DFT results

A neutral In-site vacancy in ordered Mg₁.₅Zn₀.₅In (P6̄2m) (36-atom cell) was studied in r²SCAN, where its average nearest-neighbor outward relaxation at the defect site equals -0.068 Å and its maximum host-atom displacement Δr_max equals 0.129 Å.
a (110)-oriented body-centered cubic W surface (8.9 Å film) was studied in MACE-MPA-0 (machine-learned potential), where its γ_surf equals 3.27 J/m2. As measured, W (Im-3m) has a mean surface energy of 2.9 J/m² (crystal-vapor).
Within GGA-PBEsol, Na₂TaNbO₆ (R3) is found to have a CBM effective mass of 0.61 m₀.
Within WC, a neutral O vacancy (next to 3 Sc and 1 Zn) in ScZnAlO4 (R3m) (under -3% of biaxial strain in the (0001) plane (on the ordered crystal's own axes), 28-atom cell, from the pure elements) (remark: doubtful: it includes the strain energy of another functional's geometry) is found to have a formation energy E_f of 5.93 eV.
Within GGA-PBEsol, a neutral Li-on-Hg antisite in LiHg₂Bi (Fm3̄m) (32-atom cell) is found to have an average nearest-neighbor outward relaxation at the defect site of 0.078 Å and a maximum host-atom displacement Δr_max of 0.193 Å.
A two-dimensional (2D) nanosheet of ordered In₀.₅Ga₀.₅Se was studied in PBE0@PBE, where its ionization energy equals 6.67 eV.
Within r²SCAN, Al₂SiO₅ (Cmcm) is found to have a volume per atom of 9.2 Å³/atom. Experimentally, Al2SiO5 (P-1) has a volume of 9.13 Å³/atom (diffraction).
a (001)-oriented ordered RuGe₀.₅Si₀.₅ surface (P2₁) (9.5 Å film) was studied in MS2 (remark: doubtful: it includes the strain energy of another functional's geometry), where its γ_surf equals 2.59 J/m2.
Within r²SCAN, a two-dimensional (2D) nanosheet of Al₈Te₄Se₃S (remark: doubtful: the cell and its end members may not have kept one structure) is found to have an E_mix (reference: Al₂TeSe and Al₂TeS sheets of the same type) of -0.679 meV per atom.
Within GGA-PBEsol, Co-site Ni in Fe₅Co₃ (Im3̄m) (1 in 12) is found to have a lattice constant a of 5.605 Å, a mean dopant-site bond length (CN = 8) of 2.441 Å and a relative change in mean atomic volume of 0.108 %.
Within GGA-PBE, a (112̄0)-oriented wurtzite InAs surface (8.5 Å film) is found to have an ionization energy of 5.04 eV. Measurements on InAs (F-43m) find an ionisation energy of 5.3 eV (photoemission threshold).
Within GGA-PBEsol, Ni-site Sb in NiAl₂O₄ spinel (1 in 4) is found to have a substitution energy of 0.66 eV.
a (100)-oriented SnSb surface (P4/mmm) (18.6 Å film) was studied in PW91 (remark: doubtful), where its near-Fermi-level density of states (DOS, window half-width ≈ 0.2 eV) equals 0.663 states/eV per atom.
Zr₃TeS₂ (R32) was studied in GGA-PBE (remark: doubtful: differences from other cells or methods may come from unequal k-meshes, smearings or other settings), where its polycrystalline shear modulus in the Voigt-Reuss-Hill approximation equals 66.67 GPa and its modulus of elasticity (Hill average) equals 167.8 GPa.
Within PBE+D3(BJ), a two-dimensional (2D) nanosheet of ordered InTe₀.₅Se₀.₅ (R3m) (3 layers) (remark: doubtful) is found to have an ionization energy of 4.82 eV.
Within PBE+D3(BJ), ZnCdIn4O8 (F-43m) is found to have a computed band gap Eg of 1.00 eV.
Within PBE+SOC, a (100) film of SrSnP (about 9 Å thick (on the ordered crystal's own axes)) is found to have a near-Fermi-level density of states (DOS, window half-width ≈ 0.2 eV) of 0.325 states/eV per atom.
Within GGA-PBEsol, SnSiO4 (P2) is found to have a lattice constant a of 5.747 Å, a b lattice parameter of 4.979 Å, a lattice parameter c of 9.309 Å and a lattice parameter β (conventional cell) of 91.73 deg.
Within r²SCAN+D4, BiTeI (P6₃mc) is found to have a CBM effective mass of 0.35 m₀.
Within WC, a (100)-oriented ZrCuSiP surface (P4/nmm) (5.3 Å film) is found to have a γ_surf of 2.21 J/m2.
Within GGA-PBE, Tl-site Ge in TlBi₂ (P6/mmm) (1 in 12) (remark: doubtful) is found to have a near-Fermi-level density of states (DOS, window half-width ≈ 0.4 eV) of 0.464 states/eV per atom.
Within GGA-PBE, a neutral Cd interstitial in Cd3HgZn4Se8 (R3m) (32-atom cell) is found to have a maximum host-atom displacement Δr_max of 2.551 Å.
a (010)-oriented In₃PAsSb surface (Cm) (6.6 Å film) was studied in GGA-PBE, where its ionization energy equals 4.89 eV.
Within GGA-PBEsol, a (110)-oriented ordered Ge₀.₅Si₀.₅O₂ surface (C222₁) (15.2 Å film) is found to have an ionization energy of 8.26 eV.